crystal	space group	lab value	functional	cell volume per atom [Å³/atom]
tetragonal CuZn₂O₃	P4₂/mmc, No. 131	-	DFT (r2SCAN)	11.5
cubic CoPt₂Te₄	Fd-3m, No. 227	-	r2SCAN+rVV10	23.5
Au2RuSe3	Pm	-	r2SCAN+rVV10	20.0
triclinic Ge₅C₂F₂	P-1, No. 2	-	r2SCAN+rVV10	17.6
AuSbF2	Cmcm	-	r2SCAN+rVV10	19.7
monoclinic Ni₂Au	P2/c, No. 13	-	DFT (r2SCAN)	13.0
monoclinic GeSi₂Te₅	P2₁/c, No. 14	-	r2SCAN+rVV10	32.0
orthorhombic CuMn₃O₄	Cmmm, No. 65	-	r2SCAN+U	10.7
orthorhombic Be₂Sc₃O₂N₃	Cmc2₁, No. 36	-	DFT (r2SCAN)	9.8
trigonal InAlSe₂S	P3m1, No. 156	-	r2SCAN+rVV10	24.2
monoclinic In₅Se₆	C2/m, No. 12	-	r2SCAN+rVV10	25.1
monoclinic Ta₃AgSi	Cm, No. 8	-	DFT (r2SCAN)	16.9
monoclinic Ga₂GeTe₄	C2, No. 5	-	r2SCAN+rVV10	31.7
monoclinic ScV₂O₆	Cm, No. 8	-	r2SCAN+U	13.4
La3O4F	Cmcm	-	DFT (r2SCAN)	17.7
monoclinic FeZnGaGe	P2₁/c, No. 14	-	DFT (r2SCAN)	15.5
monoclinic HB₃O₅	P2₁, No. 4	-	DFT (r2SCAN)	7.0
rhombohedral HfVZn₂	R-3m, No. 166	-	DFT (r2SCAN)	15.6
tetragonal Pd₆Hg₉ZnTe₂	P-4m2, No. 115	-	r2SCAN+rVV10	21.6
trigonal Lu₆Mo₂Fe₉Al	P-3m1, No. 164	-	DFT (r2SCAN)	16.6
orthorhombic Ba₂CuSe₃	Pnma, No. 62	-	DFT (r2SCAN)	29.2
Al2Ge2O7	C2/c	volume 11.39 Å³/atom (diffraction)	DFT (r2SCAN)	11.5
cubic Na₂OsF₇	Fd-3m, No. 227	-	DFT (r2SCAN)	13.1
ScPdB	Cmcm	-	DFT (r2SCAN)	13.4
triclinic TiRu₃O₆	P-1, No. 2	-	r2SCAN+U	11.0
rhombohedral Mg₂HgO₃	R-3m, No. 166	-	DFT (r2SCAN)	11.8
monoclinic LaGa₃O₃	P2₁/m, No. 11	-	DFT (r2SCAN)	18.7
orthorhombic MgFeAg₂	Pmma, No. 51	-	DFT (r2SCAN)	16.3
rhombohedral Mg₇MnV₆O₁₄	R-3, No. 148	-	r2SCAN+U	9.7
monoclinic In₂NbO₃	P2₁, No. 4	-	DFT (r2SCAN)	16.4
TaO2(NO3)	Cmcm	-	r2SCAN+rVV10	13.1
triclinic YMg₂O₂(PO₄)	P-1, No. 2	-	r2SCAN+rVV10	11.0